Simulation summary

monoclinic YSc2AlN4 (C2/m), (100) in-plane biaxial strain of +1% by LDA => calculated minimum direct band gap 1.182 eV
Sn3PbO4, sheet, +1.6% in-plane uniaxial strain perpendicular to the shortest lattice vector, other dimensions fixed by PBE => calculated minimum direct band gap 2.859 eV
orthorhombic ordered Sn0.2Si0.3Ge0.5 (Imm2), +3% uniaxial deformation along [010], cell otherwise fixed by r2SCAN => calculated minimum direct band gap 0.385 eV
trigonal SnO2 (tin dioxide) (P3221) by HSE06@PBE => calculated minimum direct band gap 3.292 eV; vs experiment: SnO2 (P42/mnm): band gap 3.7 eV (n-type)
trigonal WMoSeSTe2 (P3m1) by PBEsol => calculated minimum direct band gap 0.841 eV
tetragonal K2NaCl3 (I4/mmm), (001) in-plane biaxial strain of -3% by HSE06@PBE => calculated minimum direct band gap 6.300 eV
tetragonal LuYAl2O6 (P4/mmm) by HSE06@PBE => calculated minimum direct band gap 5.518 eV
orthorhombic Pb2SnSeTe2 (Imm2), (010) in-plane biaxial strain of -1.6% by PBEsol (remark: doubtful: the gap is so narrow that the bands may be crossed or inverted) => calculated minimum direct band gap 0.080 eV
cubic perovskite barium zirconate, (001) in-plane biaxial strain of +1.5% by PBE0 => calculated minimum direct band gap 5.597 eV; vs experiment: unstrained BaZrO3 (cubic perovskite, Pm-3m): smallest direct gap 4.89 eV (UV-visible transmittance)
LiBaAs (P-6m2) by PBE0 => calculated minimum direct band gap 1.911 eV
orthorhombic ZrGe2SiO8 (Imm2), 4 GPa by rev-vdW-DF2 => calculated minimum direct band gap 2.263 eV
fluorite-type silica by r2SCAN => calculated minimum direct band gap 2.675 eV; vs experiment: SiO2 (P42/mnm): optical gap 8.75 eV (single crystal, 290 K, optical absorption threshold)